{"formula": "1T-SnSe2", "case": "2D sheet, 1 ML", "xc": "PBE+D3(BJ)", "computed band gap Eg [eV]": 0.78, "lab value": "bulk SnSe2 (1T layered hexagonal (trigonal), P-3m1): band gap = 1.21 eV (77.6 K, scanning tunneling spectroscopy)"}
{"formula": "AgCu5I6", "sg": "Pm", "xc": "WC", "remark": "doubtful: it includes the strain energy of another functional's geometry", "formation energy from the elements [eV per atom]": -0.24}
{"formula": "rock-salt GdN(110) surface", "case": "10.4-Å-thick slab", "xc": "DFT (PBEsol)", "maximum site-projected spin moment [μB]": 6.811}
{"formula": "monoclinic Ta2PdS6", "sg": "C2/m, No. 12", "xc": "PBE+D3(BJ)", "DOS within ~0.4 eV of EF [states/eV per atom]": 0.140}
{"formula": "Sc4In2AlN7", "sg": "R3m", "case": "neutral In vacancy (site 2 of 2), 42-atom cell", "xc": "DFT (PBEsol)", "remark": "doubtful: the moment doesn't fit the electron count, so bands are partly filled on this k-mesh", "computed widest gap in the density of states around EF [eV]": 1.038, "computed electronic gap between occupied and empty levels [eV]": 0.000}
{"formula": "cubic Ag4Br3Cl", "sg": "P-43m, No. 215", "xc": "DFT (r2SCAN)", "formation energy from the elements [eV per atom]": -0.53}
{"formula": "zinc-blende AlAs(110) surface", "case": "18.2-Å-thick slab", "xc": "DFT-LDA", "EA [eV]": 4.59, "lab value": "AlAs (F-43m): electron affinity = 3.5 eV (300 K)"}
{"formula": "tetragonal Pd2CoCuIn8", "sg": "P422, No. 89", "xc": "DFT (PBE)", "volume [Å3/atom]": 20.3}